{"compound": "SrV3Mn4O12", "space_group": "R-3, #148", "method": "PBE+U", "maximum local spin moment [μB]": 3.950}
{"compound": "YbRuO3", "space_group": "Pnma, #62", "method": "DFT (PBEsol)", "maximum local spin moment [μB]": 0.715}
{"compound": "Pb2FeNbO6", "space_group": "Fm-3m, #225", "system": "+2.4% uniaxial strain along [110], other dimensions held", "experiment": "unstrained PbFe0.5Nb0.5O3 (alloy, rhombohedral perovskite, R3): ordered moment = 0.8 μB (polycrystal, for Fe, 77 K, neutron diffraction)", "method": "r2SCAN meta-GGA", "remark": "not the ground state", "maximum local spin moment [μB]": 4.139, "energy difference ΔE with respect to the unstrained lattice [meV atom⁻¹]": 5.855, "uniaxial stress (tension positive) [GPa]": 6.369}
{"compound": "Y2MnS4", "space_group": "Fd-3m", "system": "+3% uniaxial strain along [001], other dimensions held", "method": "HSE06 hybrid DFT", "maximum local spin moment [μB]": 4.346}
{"compound": "VMoF6", "space_group": "R-3", "method": "HSE06 hybrid DFT", "maximum local spin moment [μB]": 2.616}
{"compound": "CsCrSb2S7", "space_group": "C2", "system": "spins up-up-down", "method": "TASK", "maximum local spin moment [μB]": 2.949}
{"compound": "NaGdRuH6", "space_group": "F-43m, #216", "method": "DD-RSH-CAM", "maximum local spin moment [μB]": 6.955}
{"compound": "URuGa5", "space_group": "P4/mmm, #123", "method": "HSE06 hybrid DFT", "remark": "not the ground state; doubtful", "maximum local spin moment [μB]": 2.087}
{"compound": "Li2FeBr5", "space_group": "Cm", "method": "DFT (PBEsol)", "maximum local spin moment [μB]": 3.656}
{"compound": "HgMnH6", "space_group": "C2/m, #12", "method": "HSE06 hybrid DFT", "maximum local spin moment [μB]": 3.299}
{"compound": "EuZnSbF", "space_group": "P4/nmm, #129", "method": "HSE06 hybrid DFT", "maximum local spin moment [μB]": 6.719}
{"compound": "PbSb2O6-type MnSb2O6", "experiment": "MnSb2O6 (P321): ordered moment = 4.6 μB (for Mn, at 2.6 K, by neutron diffraction, on a powder)", "method": "r²SCAN+SOC", "maximum local spin moment [μB]": 4.590, "maximum absolute m_orb over all atomic sites [μB]": 0.001}
{"compound": "CaV3O6", "space_group": "R3m, #160", "method": "PBE+U", "maximum local spin moment [μB]": 1.710}
{"compound": "PrSCl", "space_group": "P4/nmm, #129", "method": "B3LYP", "maximum local spin moment [μB]": 1.912}
{"compound": "CaNi3SiGe3O12", "space_group": "R-3, #148", "method": "rSCAN", "maximum local spin moment [μB]": 1.671}
{"compound": "InFeIr2", "space_group": "Fm-3m, #225", "method": "r2SCAN meta-GGA", "maximum local spin moment [μB]": 3.412}
{"compound": "rambergite (MnS)", "system": "at 1.5 GPa", "experiment": "MnS (wurtzite, P63mc) at ambient pressure: ordered moment = 5 μB (for Mn)", "method": "r2SCAN meta-GGA", "remark": "not the ground state", "maximum local spin moment [μB]": 4.369}
{"compound": "Sr5MoCr4O15", "space_group": "P1, #1", "method": "r2SCAN meta-GGA", "maximum local spin moment [μB]": 2.660}
{"compound": "ZrRuCoGa", "space_group": "P4/nmm", "method": "OFR2", "remark": "doubtful", "maximum local spin moment [μB]": 0.439}
{"compound": "CsCrP2S7", "space_group": "C2, #5", "method": "r2SCAN meta-GGA", "maximum local spin moment [μB]": 2.846}
{"compound": "BaMn2NP", "space_group": "Cmcm, #63", "system": "at 10 GPa", "method": "HSE06 hybrid DFT", "remark": "not the ground state; doubtful: the result may owe much to the strain of another method's geometry", "maximum local spin moment [μB]": 3.073}
{"compound": "thortveitite-type Mn2As2O7", "system": "spins ferromagnetic", "method": "optPBE-vdW", "maximum local spin moment [μB]": 4.488}
{"compound": "TlCoCl3", "space_group": "P63/mmc, #194", "system": "spins 90° spiral", "method": "WC", "maximum local spin moment [μB]": 2.374, "E − E(parallel-spin start) [meV per Co atom]": 48.06}
{"compound": "K3OsS4", "space_group": "I4/mmm, #139", "method": "HSE06 hybrid DFT", "maximum local spin moment [μB]": 0.853}